DFT results

We ran r2SCAN+U on orthorhombic NaO₅V₂ (space group Pmmn) and found that its calculated min. direct gap is 0.91 eV. In experiments on it, the optical gap is 0.9 eV (single crystal, 300 K, ellipsometry).
When rhombohedral Ba₂FN (space group R3̄m) is calculated with HSE06 hybrid DFT, the calculated min. direct gap is 1.86 eV.
We ran HSE06 hybrid DFT on orthorhombic BO₆Sc₃ (space group Pnma) and found that its calculated min. direct gap is 6.31 eV.
When ZnP4O11 (space group P-1) is calculated with HSE06 hybrid DFT, the calculated min. direct gap is 6.90 eV.